First-principles data

Q: What does r²SCAN give for IrBi₂ in No. 14?
A: The crystal density is 13.48 g/cm^3, the energy relative to competing phases is -2 meV/atom, the E_coh is 3.95 eV/atom and the DOS(E_F) is 0.08 per eV per atom.

Task: estimate the r2SCAN+rVV10 result for Ca₅Sb₂Te₃Cl₁₀ in No. 166.
Answer: atomic volume 28.9 A^3/atom

Task: estimate the r²SCAN result for SrCdPF in P4/nmm.
Answer: atomic volume 20.2 A^3/atom

Q: What does GGA-PBE give for full-Heusler Co₂CrAl?
A: The crystal density is 7.03 g/cm^3, the energy relative to competing phases is 60 meV/atom, the E_coh is 4.64 eV/atom and the DOS(E_F) is 0.99 per eV per atom.

Task: estimate the r²SCAN result for SrPd₃P in No. 129.
Answer: crystal density 7.82 g/cm^3, E_coh 4.34 eV/atom and DOS(E_F) 0.46 per eV per atom

Q: What does r²SCAN give for ZrBeB in No. 187 (no spin)?
A: The shear modulus of elasticity is 117 GPa and the modulus of elasticity in tension is 288 GPa.

Task: estimate the r²SCAN result for Th₃P₄ (thorium(IV) phosphide) in No. 220.
Answer: atomic volume 23.3 A^3/atom
Experiment gives it a volume of 22.85 Å³/atom (diffraction).

Task: estimate the r²SCAN result for Gd3FeAl5 in P-3m1.
Answer: magnetization M 2.25 μ_B/atom

Q: What does r²SCAN give for V₄C₂N in No. 12 (no spin)?
A: The crystal density is 5.84 g/cm^3, the E_coh is 6.35 eV/atom and the DOS(E_F) is 0.517 per eV per atom.

Task: estimate the PBEsol+DMFT at 600 K with J = 1 eV result for α-chromium(III) oxide (j: 1.0, double counting: following, kelvin: 600).
Answer: share of the density of states projected onto magnetic ions at the poorer gap edge in dynamical mean-field theory (0 if there is no gap or a wide band sets it) 81 %

Task: estimate the r²SCAN result for Hf₂HgSe in No. 187.
Answer: atomic volume 20.7 A^3/atom

Q: What does HSE give for K4TeO5 in I4?
A: The calculated band gap is 3.57 eV.